First-principles data

[r2SCAN+D3(BJ)] NaGaSTe (space group P-3m1): cell volume per atom = 26 Å³ per atom
[r2SCAN+D3(BJ)] Cu3Ru2 (space group I4/mmm): cell volume per atom = 12 Å³ per atom
[HSE12s] MnP-type GePt (space group Pnma), ε_biax = -3% in the (001) plane: cell volume per atom = 16 Å³ per atom; vs experimental value: unstrained GePt (Pnma): volume 16.14 Å³/atom (diffraction)
[PET-OMAD-S (machine-learned potential)] BIn2Sb3 (space group I-4m2): cell volume per atom = 28 Å³ per atom